DFT results

rubidium silver vanadium sulfide (Rb2AgVS4) (Fddd)
functional: PBE+D3
cell volume per atom: 27.3 Å^3/atom
experiment: volume = 28.16 Å³/atom (diffraction)

braunite Mn7SiO12
functional: DFT (LDA)
formation energy per atom: -1.92 eV per atom
experiment: formation enthalpy = -4261 kJ/mol (braunite, powder, 298.15 K, phase equilibrium with third-law analysis)

LiOH (P4/nmm)
functional: optB86b-vdW
a-axis length: 3.536 Å
length of lattice vector c: 4.268 Å
experiment: a = 3.56 Å (PbO type)

sphalerite ZnTe
functional: B3LYP
calculated VBM–CBM gap: 2.05 eV
experiment: band gap = 2.26 eV (bulk)

ruthenium oxide (RuO2) (P4_2/mnm)
functional: HSE06+D3
remark: without LO-TO splitting
highest phonon wavenumber at q = 0 (without LO–TO splitting): 810 cm^-1
experiment: highest zone-centre phonon = 716 cm⁻¹ (rutile, single crystal, B2g, highest of Raman-active modes only, Raman scattering)

cadmoselite (CdSe)
functional: optB86b-vdW
cell volume per atom: 28.9 Å^3/atom
experiment: volume = 28.05 Å³/atom (diffraction)

BaEr2CuO5 (Pnma)
functional: PBE+D3
a-axis length: 12.066 Å
length of lattice vector b: 5.621 Å
length of lattice vector c: 7.092 Å
experiment: a = 12.12, b = 5.613, c = 7.093 Å (diffraction, on the paper's own axes)

rock-salt BaSe
functional: DFT-PBE
ω_max(Γ) with LO-TO splitting: 164 cm^-1
long-wavelength LO phonon frequency ωLO: 164 cm^-1
experiment: zone-centre LO phonon = 156 cm⁻¹

VOCl (Pmmn)
functional: SCAN
a-axis length: 3.304 Å
length of lattice vector b: 3.748 Å
length of lattice vector c: 8.084 Å
experiment: a = 3.295 Å (powder X-ray Rietveld refinement, on the paper's own axes)

cubic BaF2 (Fm-3m)
functional: BLYP
static k value: 9.0
experiment: static permittivity = 7.01 (fluorite, 80 K)

spinel Na2MoO4
functional: DFT (r2SCAN)
cell volume per atom: 13.2 Å^3/atom
experiment: volume = 13.50 Å³/atom (298 K, diffraction)

chalcopyrite ZnGeP2
functional: BLYP
a-axis length: 5.601 Å
length of lattice vector c: 11.053 Å
experiment: a = 5.463, c = 10.74 Å (chalcopyrite, 298 K)